First-principles data

Within HSE06 hybrid DFT, a sheet of MoTe2 is found to have an IP of 5.24 eV.

Within PBE+D3(BJ), a two-dimensional (2D) nanosheet of beta-GaS (P63/mmc) (1L) is found to have a harmonic average of the effective mass of holes over crystal directions of 4.393 mₑ.

Within r2SCAN+D3(BJ), a two-dimensional (2D) nanosheet of ε-GaTe (P-6m2) (1L) is found to have an IP of 5.51 eV. In the lab, GaTe (C2/m) shows an ionisation energy of 4.95 eV.

Within HSE06 hybrid DFT, a two-dimensional (2D) nanosheet of InS2Se2Ta (Pm) (1L) (remark: doubtful) is found to have an IP of 6.06 eV.

Within HSE06 hybrid DFT, the neutral Si vacancy in stishovite (O2Si) (24 atoms per supercell) is found to have a calculated largest gap near EF of 6.228 eV, a calculated ε(lowest unoccupied) − ε(highest occupied) of 0.104 eV, a total magnetization of the cell of 4 μ_B and a largest local magnetic moment (spin contribution) of 0.549 μ_B. In the lab, undoped O2Si (P42/mnm) shows an optical gap of 8.75 eV (single crystal, 290 K, optical absorption threshold).

MnFeGe2 (P21) was studied in SevenNet-l3i5 (machine-learned potential), where its lowest q = 0 optical phonon frequency ν_opt (minus sign if imaginary) equals 104.7 cm-1.

Within DFT (PBEsol), La3NbO7 (Cmcm) (remark: doubtful: it includes the strain energy of another functional's geometry) is found to have an E_f of -3.37 eV/atom.

A slab model of the (11-20) surface of ordered Ga0.5Al0.5N (~8 Å thick) was studied in DFT-LDA, where its IP equals 5.84 eV.

Within r2SCAN meta-GGA, Ge incorporated on the Ti sublattice in O2Ti (Fd-3m) (1 out of 8) is found to have an a of 8.310 Å, a mean dopant–neighbour distance over the 4 closest atoms of 1.738 Å and a relative change in volume per atom of -1.791 %.

AgBiIP (R3m) was studied in DFT (PBEsol), where its E_f equals -0.09 eV/atom.

Si5C (P-6m2) was studied in r2SCAN meta-GGA, where its near-Fermi-level density of states (DOS, window half-width ≈ 0.4 eV) equals 0.104 states/eV per atom.

Within optB88-vdW, O5S3W4 (Cm) (remark: doubtful: it includes the strain energy of another functional's geometry) is found to have an E_f of -1.70 eV/atom.

Within PET-OMAD-S (machine-learned potential), K incorporated on the Ba sublattice in AsBaFe2P (I4mm) (1 out of 5) is found to have a substitutional energy of 1.48 eV.

Within DFT (PBEsol), Rh is found to have an atomic volume of 13.6 Å³/atom. Measurements on it find a volume of 13.75 Å³/atom (diffraction).

Within DFT (PBEsol), ordered GeS1.5Se0.5 (P1) is found to have a mean electronic dielectric constant ε∞ of 6.578 and a static refractive index n(0) averaged over directions of 2.565.

the alpha-GaHO2 (010) surface (6.0 Å thick film) was studied in HSE06@PBE, where its electron affinity (EA) equals 4.01 eV.

Within B3LYP, In incorporated on the Si sublattice (site 3 of 3) in ordered Sn0.5GeSi1.5N4 (Pm) (In doping level: 11.1%) (remark: doubtful: the step to a band edge, which was taken from another method's bands, may not hold here) is found to have a calculated ε(lowest unoccupied) − ε(highest occupied) of 0.646 eV.

the 4H-Ag (0001) surface (4.7 Å thick film) was studied in SCC-DFTB (tight binding), where its near-Fermi-level density of states (DOS, window half-width ≈ 0.2 eV) equals 0.341 states/eV per atom.

Within DFT (PBEsol), neutral antisite Mo on the Ta sublattice in MoTaW (I4mm) (27 atoms per supercell) is found to have a near-Fermi-level density of states (DOS, window half-width ≈ 0.4 eV) of 0.414 states/eV per atom.

Within DFT (PBE), the neutral Co vacancy (site 1 of 2) in Co6MoTi (P-6m2) (24 atoms per supercell) is found to have an average nearest-neighbor outward relaxation at the defect site of -0.021 Å and a largest host-atom relaxation distance of 0.114 Å.

Within PW91, o-HfO2 (Pca21) is found to have a calculated electronic band gap of 4.39 eV. In experiments on HfO2 (phase not stated), the band gap is 5.8 eV.

Within RPBE+D3, AuGaLi4Mg2 (R3m) is found to have a near-Fermi-level density of states (DOS, window half-width ≈ 0.2 eV) of 0.316 states/eV per atom.

Within r2SCAN+rVV10, a two-dimensional (2D) nanosheet of CrMoO12W2 (Cm) (2-layer-thick film) (remark: doubtful) is found to have a calculated electronic band gap of 0.68 eV.

BFe (Cmcm) was studied in PET-OMat-S (machine-learned potential), where its E_f equals -0.38 eV/atom. When BFe (Pnma) is measured, the formation enthalpy is -73 kJ/mol (quoted from thermochemical reference data).

Within MACE-MPA-0 (machine-learned potential), the cubic CoGe (001) surface (7.0 Å thick film) is found to have a surface energy γ of 1.28 J/m^2.

Within DFT (PBEsol), the neutral Li interstitial in Al3BN4 (P-42m) (+2.4% biaxial (001) strain, 32-atom supercell, elemental reference states) is found to have a ΔEf of 1.49 eV.

Within DFT (PBEsol), the Lu2PbPd2 (100) surface (P4/mbm) (7.7 Å thick film) is found to have an E_vac − EF of 3.62 eV.

B2FeTi (Pmn21) was studied in DFT (PBE) (remark: not the ground state), where its E_f equals -0.62 eV/atom.

Co3NiSi8 (I4/mmm) was studied in r2SCAN meta-GGA, where its near-Fermi-level density of states (DOS, window half-width ≈ 0.4 eV) equals 0.238 states/eV per atom.

Within PBE+rVV10L, the HfO4Sn (001) surface (P2/c) (5.3 Å thick film) is found to have an electron affinity (EA) of 3.97 eV.

The (110) surface of L10 CoPt (P4/mmm) (9.4 Å film) was studied in DFT (PBEsol), where its magnetization M equals 1.15 μB/atom.

the ordered Cd0.5Hg0.5S0.5Se0.5 (11-20) surface (R3m) (4.2 Å thick film) was studied in DFT-LDA, where its electron affinity (EA) equals 4.27 eV.